DFT results

Formula  Symmetry  System  Functional  Remark  Average volume per atom [Å^3/atom]  experiment
VCrIr$_{3}$Mn$_{3}$  P$\bar{6}$m2  uniaxial strain ε = -1% along [11$\bar{2}$0]  HSE06  doubtful: the cells may differ in a second way, such as a distortion that only some of them made, so their differences needn't come from the stated change  12.4  -
ZrCuSn  P6$_{3}$mc  (0001) biaxial strain, ε = +1%  HSE06  -  19.0  -
FeGa  Cmcm  -  LDA  not the ground state  11.9  FeGa (R-3m): volume 13.33 Å³/atom (diffraction)
β-lithium nitride  P6$_{3}$/mmc  -  PBEsol  -  8.4  Li3N (P6/mmm): volume 11.36 Å³/atom (diffraction)
Pd$_{2}$In$_{3}$  P$\bar{3}$m1  -  PBEsol  -  19.6  -
Ir$_{2}$PtZn$_{4}$  Cmmm  -  PBEsol  -  14.8  -
Zn$_{4}$SSe$_{3}$  P3m1  pressure: 6 GPa  r2SCAN  -  20.4  -
AgBi$_{3}$S$_{6}$  P$\bar{1}$  uniaxial strain ε = +1.6% along [010]  PET-OMat-S (machine-learned potential)  -  25.4  -
Ta$_{2}$Ga  P6$_{3}$/mmc  -  PET-OMat-S (machine-learned potential)  -  17.1  -
Sc2Hf2O7  Fd-3m  -  AM05  -  11.8  -
La2NiZnC  P4/mmm  -  HSE06  -  21.2  -
MoNiAl2  Fm-3m  +1% biaxial strain in the (001) plane  LDA  -  12.9  -
Sc$_{2}$SeTe  R3m  -  TPSS  -  23.0  -
HfTi$_{2}$AlB  P4/mmm  -  PET-OMat-S (machine-learned potential)  -  16.7  -
SrZrO3  R-3  -  PBEsol  -  14.7  SrZrO3 (Pnma): volume 13.79 Å³/atom (diffraction)
TaNb$_{2}$Mo$_{3}$  P4/mmm  -  PET-MAD-S 1.6 (machine-learned potential)  -  16.8  -
B2 RhIn  -  -  HSE06  -  16.3  volume 16.32 Å³/atom (diffraction)
Mg$_{4}$As$_{2}$O  I4/mmm  -  TPSS  -  16.8  -
ScRhCuZn  F-43m  -  r2SCAN  -  14.7  -
CoNiAgIr  Pmm2  uniaxial strain ε = -1% along [010]  r2SCAN  -  13.6  -
Na2LiTaS4  P-42m  +1% uniaxial strain along [100]  PBEsol  -  35.9  -
Rb$_{3}$Cd$_{2}$Cl$_{7}$  I4/mmm  -  HSE06  -  30.7  -
CaZnAsF  P4/nmm  -  PET-MAD-S 1.6 (machine-learned potential)  -  17.4  -
BaIn$_{2}$Te$_{3}$Se  C2  -  PBEsol  -  34.8  -